Compound & Space group & System & Functional & Remark & Result & observed \\
\hline
C5H12Cl2N4OZn & P-1 & - & rVV10 & without LO-TO splitting & highest optical phonon frequency at Γ 3446 cm^-1 & - \\
Tl5Br4I & C2/m, monoclinic & (001) plane strained biaxially by -1.5% & DFT (PBEsol) & - & cell volume per atom 35.8 Å^3/atom & - \\
TaZnIn2 & P4/mmm, tetragonal & - & BEEF-vdW & without LO-TO splitting & highest optical phonon frequency at Γ 176 cm^-1 & - \\
PtRuNiSi3 & Pm, monoclinic & - & DFT (r2SCAN) & - & cell volume per atom 13.0 Å^3/atom & - \\
chalcopyrite AgAlS2 & - & (100) plane strained biaxially by +1% & DFT (PBEsol) & - & energy relative to the unstrained structure 0.773 meV atom⁻¹; mean in-plane stress (negative in compression) 0.659 GPa & - \\
Ta2Ir3Co3 & P-6m2 & - & PBEsol+DMFT & - & highest long-lived on-site d-electron moment in the paramagnetic (PM) phase 0.313 μ_B; max. instantaneous d moment 1.501 μ_B; quasiparticle mass renormalisation 1.474 & - \\
HfRh5 & Cmmm, orthorhombic & - & DFT (PBEsol) & without LO-TO splitting & highest optical phonon frequency at Γ 225 cm^-1 & - \\
Mg3ZnO4 & Cmmm, orthorhombic & - & hybrid DFT (HSE06) & - & formation energy per atom -2.45 eV atom⁻¹ & - \\
AuCuO & P2_1/m, monoclinic & - & DFT (r2SCAN) & - & avg. 1NN shell distance (Au site) 2.746 angstrom & - \\
BaSnBi2 & Cmcm, orthorhombic & - & DFT (r2SCAN) & - & formation energy per atom -0.47 eV atom⁻¹ & - \\
V6NiGa & Pm-3 & - & SevenNet-0 (machine-learned potential) & without LO-TO splitting & highest optical phonon frequency at Γ 211 cm^-1 & - \\
A-Ce2O3 & - & - & DFT (PBEsol) & - & calculated VBM–CBM gap 0.00 eV & band gap 2.4 eV \\
Ba4PBiO & I4mm, tetragonal & - & ωB97X & - & calculated lowest direct band-gap energy E_dir 5.295 eV & - \\
ZnGaAsS & R3m, rhombohedral & - & hybrid DFT (HSE06) & - & cell volume per atom 21.6 Å^3/atom & - \\
SrPtGa2Si & I4mm, tetragonal & under 5 GPa & DFT (PBEsol) & - & DOS within ~0.2 eV of EF 0.382 states/eV per atom & - \\
Mg2GeSn3O6 & Cm, monoclinic & fixed Mg2CdSn3O6 cell & hybrid DFT (HSE06) & - & average electron effective mass 0.62 m_e & - \\
Cs2LiAgBr2Cl2 & Pmm2, orthorhombic & - & DFT (r2SCAN) & doubtful: it includes the strain energy of another functional's geometry & formation energy per atom -1.73 eV atom⁻¹ & - \\
Mn2RuIn & F-43m, cubic & - & SOGGA & - & calculated VBM–CBM gap 0.00 eV & - \\
Ga2S2Te & R-3m, rhombohedral & (0001) plane strained biaxially by -1% & HSE06+D3(BJ) & - & calculated VBM–CBM gap 0.00 eV & - \\
GeSnTe2 & P4/mmm & +4.5% shear strain between [001] and [110] & HLE17 & - & reflectance R at λ = 589 nm 68.83 %; optical constant n at 589 nm 4.045; extinction coefficient k at 589 nm 5.144; optical constant n at 193 nm 1.473; extinction coefficient k at 193 nm 0.872 & - \\
C3H3N3S3 & P-1, triclinic & under 1 GPa & r2SCAN+D3(BJ) & - & cell volume per atom 12.6 Å^3/atom & C3H3N3S3 (P-1) at ambient pressure: volume 13.54 Å³/atom (173 K, diffraction) \\
Al4PAs3 & Amm2, orthorhombic & fixed Ga4PAs3 cell & DFT (r2SCAN) & - & mean nearest-neighbor separation 2.412 angstrom; average nearest-neighbor distance at the 4-coordinate Al site 2.431 angstrom & - \\
Ta2MoS2Se4 & P3m1, trigonal & - & rev-vdW-DF2 & - & cell volume per atom 21.2 Å^3/atom & - \\
SrSc2S3O & Cmc2_1, orthorhombic & (001) plane strained biaxially by +1.5% & DD-RSH-CAM & - & calculated lowest direct band-gap energy E_dir 2.749 eV & - \\
Fe5Zn & Cmmm, orthorhombic & - & DFT (r2SCAN) & - & calculated VBM–CBM gap 0.00 eV & - \\
LaCoNiGa5 & C2, monoclinic & - & DFT (PBEsol) & - & cell volume per atom 16.5 Å^3/atom & - \\
TiCrIrZn & F-43m, cubic & ε = -3% along [001], all other strain components zero & DFT (PBEsol) & - & DOS within ~0.2 eV of EF 0.277 states/eV per atom; ⟨vF⟩ 2.251 10⁵ m/s; DOS spin polarization near EF -69.00 %; largest local magnetic moment (spin contribution) 2.756 μ_B; E_MCA (positive: easy axis, negative: easy plane) -0.089 meV atom⁻¹; volumetric magnetocrystalline anisotropy Kmc (positive for easy axis, negative for easy plane) -1.071 MJ/m³ & - \\
TaZr2SiGe & Pmc2_1, orthorhombic & - & DFT (r2SCAN) & - & cell volume per atom 18.0 Å^3/atom & - \\
rhombohedral S & R-3, rhombohedral & - & HSE06+D3 & - & cell volume per atom 26.0 Å^3/atom & volume 23.56 Å³/atom (183 K, diffraction) \\
LiC2S2 & C2/m, monoclinic & - & MACE-MPA-0 (machine-learned potential) & doubtful: it relaxed to a cell whose proportions differ from the given one's by over 8% & lowest zone-center optical phonon frequency (negative if imaginary) 48.68 cm^-1 & - \\
Fe7Co2 & P-3m1, trigonal & - & optPBE-vdW & - & cell volume per atom 11.6 Å^3/atom & - \\
ZrFe2B4 & Immm, orthorhombic & - & SevenNet-0 (machine-learned potential) & - & G_VRH 67.20 GPa; Young's modulus (Voigt–Reuss–Hill average) 184.1 GPa; Poisson's ratio νH in the Hill approximation 0.370; longitudinal sound velocity vl (polycrystalline) 7.166 km/s; aggregate shear-wave velocity VS 3.259 km/s; Debye characteristic temperature from elastic data 521.5 K & - \\